Formula & Space group & Case & Functional & Remark & Result & observed \\
\hline
Zr₂AlN MAX phase & - & Niᵢ center & r²SCAN & - & Eb of one added Ni atom 0.72 eV; ΔV_rel(Ni_i) 4.7 Å3; ΔM_tot of the cell on adding one Ni atom 0.00 Bohr magnetons & - \\
wurtzite zinc selenide & - & P(Se) center & the study of a defect (r2SCAN, against HSE06's band edges) & - & ΔEf of the defect at midgap under optimal growth conditions for its formation 0.40 eV & - \\
Ba₂Y₂O₅ & C2/m & ion: O, by: vacancy, directions: 3 & a search for hops corrected in HSE06 (with a learned potential, which alone relaxed some or all structures) & here with no correction for the supercell's size & V_O diffusion barrier E_mig for transport in all three directions at the HSE06 level 1.40 eV & - \\
Tl₂₄CaHg₇Br₄₀(100) & I4̄m2 & - & r²SCAN & perhaps lowered by a distortion & surface energy γ 0.13 J/m^2 & - \\
PrBi & Fm-3m & - & r²SCAN & - & formation enthalpy -1.22 eV per atom & formation enthalpy -47.8 kcal/mol, or -1.04 eV/atom (NaCl type) \\
Y₆CrGe₂S₁₄ & P1 & - & r2SCAN+rVV10 & the magnetic order is undecided & maximum atomic magnetic moment μ_max 3.29 Bohr magnetons; magnetization 0.10 T; FM stabilisation energy against the most favourable competing order -5 meV per magnetic atom & - \\
Ag₂ZrTe₃ & C2/m & - & r²SCAN & - & formation enthalpy -0.58 eV per atom & - \\
Er2MgSe4 & Fd-3m & (100) surface & r²SCAN & on (100), next to Er, Mg and Se & r2SCAN dissociative adsorption energy of H₂ (adjacent fragments) 0.03 eV & - \\
Sr₂₄V₁₅O₆₀(PO₄) & R3m & - & HSE06 & - & calculated energy band gap 5.28 eV & - \\
AgGaSeS & Cc & - & DD-r2SCANH with spin-orbit coupling & - & calculated energy band gap 2.10 eV & AgGaSeS (alloy, I-42d): band gap 2.33 eV (nanostructure, UV-vis absorption edge extrapolation) \\
scandium molybdate (Sc₂Mo₃O₁₂) & Pbcn & (100) slab & the study of adsorption in HSE06+D4 (starting from r2SCAN's structures) & - & ΔE_ads(OH) at the HSE06-D4 level 2.26 eV & - \\
4Hb-TaSe2 & P63/mmc & - & r2SCAN+rVV10 & - & sliding barrier ΔE_slide 2.35 meV Å⁻²; energy barrier for interlayer sliding at the more resistant gap if two exist 2.35 meV Å⁻² & - \\
CuScS₂ & P3m1 & - & r²SCAN & - & bulk modulus B 91 GPa & - \\
BaPb₃Te₄ & Cmmm & - & r2SCAN+rVV10 & - & formation enthalpy -0.87 eV per atom & - \\
Zr3GeO8 & I-42m & - & G0W0 with spin-orbit coupling & - & calculated energy band gap 6.14 eV & - \\
ordered Cd₀.₆Zn₀.₄Te₀.₂Se₀.₈ & Imm2 & Seᵢ center & r2SCAN+rVV10 & - & Eb of one added Se atom -1.23 eV; ΔV_rel(Se_i) 20.1 Å3; ΔM_tot of the cell on adding one Se atom 0.00 Bohr magnetons & - \\